Computed values

ordered K<sub>2</sub>S<sub>0.5</sub>Se<sub>0.5</sub> (P4/mmm, tetragonal) by DFT-PBEsol → lowest Γ-point phonon frequency excluding acoustic modes (imaginary reported as negative) 75.62 cm^-1, average electronic part of the relative permittivity 3.267, c-axis κ<sub>lat</sub> at 300 K 2.073 W/mK, κ<sub>l</sub>,avg (300 K, no isotope scattering) 2.255 W/mK, mean long-wavelength refractive index 1.807, extraordinary minus ordinary refractive index 0.000
HfMoV<sub>4</sub> (F-43m, cubic) by PET-OMat-S (machine-learned potential) → bulk elastic modulus 162 GPa
Nb4WC2N3 (P-6m2) by DFT-PBEsol → bulk elastic modulus 339 GPa
BeZnS<sub>2</sub> (R3m, rhombohedral) by PBEsol on HSE06 bands+SOC (remark: doubtful) → direction-averaged μ<sub>e</sub> at 300 K 161.0 cm²/(V s), μ<sub>e</sub> in the basal plane at 300 K 149.6 cm²/(V s), 300 K electron mobility along the crystallographic c-axis 183.9 cm²/(V s), μ<sub>n</sub> (∥ strain plane, avg., 300 K) 149.6 cm²/(V s), out-of-plane electron mobility at 300 K under in-plane strain 183.9 cm²/(V s), orientation-averaged mobility of holes at 300 K 66.09 cm²/(V s)
AlPGeS (P3m1, trigonal) by DFT (LDA) → m<sub>h</sub>* (harmonic average over directions) 0.359 m₀, Hill shear modulus 22.15 GPa, Hill Young's modulus E<sub>H</sub> 54.96 GPa, elastic tensor component C<sub>11</sub> 134.3 GPa, elastic tensor component C<sub>12</sub> 31.16 GPa
Fr<sub>2</sub>TiCl<sub>6</sub> (Fm-3m, cubic) by DFT-r2SCAN → static ε<sub>r</sub> 5.9
Nb<sub>2</sub>MoRu (Fm-3m, cubic) by DFT-PBEsol → electrical resistivity at 300 K 13.0 micro-ohm cm
LaAgMgCd4 (P4/mmm) by DFT-PBEsol → calculated electronic band gap 0.00 eV
Hf<sub>2</sub>CoCu (Fm-3m, cubic) by PET-OMat-S (machine-learned potential) → lowest Γ-point phonon frequency excluding acoustic modes (imaginary reported as negative) 73.48 cm^-1
InGa2N3 (Imm2) by TM → cell volume per atom 12.7 Å³ per atom
La<sub>2</sub>Fe<sub>2</sub>O<sub>3</sub>S<sub>2</sub> (I4/mmm, tetragonal) by rev-vdW-DF2+SOC → electronic density of states near the Fermi level (within about 0.2 eV) 0.496 states/eV per atom, maximum local spin moment 3.307 μB, largest magnitude of the atomic orbital moment μ<sub>L</sub> 0.050 μB [expt.: ordered moment 3.3 μB (anti-Sr2MnO2Mn2Sb2 type, tetragonal, for Fe, 1.8 K, neutron powder diffraction)]
Ca<sub>2</sub>Pt<sub>3</sub>Rh (R-3m, rhombohedral) by DFT-r2SCAN → c-axis resistivity–mean free path product 18.99 10⁻¹⁶ Ω m²
cubic cuprous nitride, +1.5% [111] uniaxial strain by DFT-PBEsol → cell volume per atom 13.6 Å³ per atom [expt.: unstrained Cu3N (Pm-3m): volume 13.87 Å³/atom (diffraction)]
Pd<sub>3</sub>Ni<sub>3</sub>Ge<sub>2</sub>Si (P-62m, hexagonal) by SG4 → electronic density of states near the Fermi level (within about 0.2 eV) 0.275 states/eV per atom
VRu<sub>5</sub> (Cmmm, orthorhombic), in the unit cell of VNi<sub>5</sub> by DFT-r2SCAN (remark: without LO-TO splitting) → highest optical phonon frequency at Γ 394 cm^-1
BaCo<sub>2</sub>F<sub>6</sub> (P-31m, trigonal), +1.6% [11-20] uniaxial strain by PBEsol+U → total magnetic moment per atom 0.67 μB per atom